| Crystal | Space group | System | Method | Remark | Result | measured |
|---|---|---|---|---|---|---|
| hexagonal LaBr3 | P63/m | (0001) surface, 15.6 Å film | PBEsol | - | calculated smallest direct gap 3.058 eV | bulk LaBr3 (P63/m): optical gap = 5.4 eV (10 K, synchrotron luminescence excitation spectra) |
| NbV₂Ga₂ (001) surface | C2/m | 14.5 Å film | vdW-DF-C09 | doubtful: the cells may be in different spin or electronic states, so their differences needn't come from the stated change | work function 3.26 eV | - |